Calculated properties

formula	symmetry	case	theory	magnetic moment per atom [Bohr magnetons per atom]	experimental value
NiAu(101) surface	P4/nmm, #129	10.4 Å thick layer	GGA-PBEsol	0.3	-
Mn₃Sn	P6₃/mmc, #194	-	GGA-PBEsol	1.2	-
spinel CuCr₂Se₄	-	-	GGA-PBEsol	0.7	net moment 0.719 μB/atom (give or take 0.13, at 4.2 K, by magnetisation measurement)
InNiO₃(112̄0) surface	R3c, #161	10.4 Å thick layer	HISS	0.2	-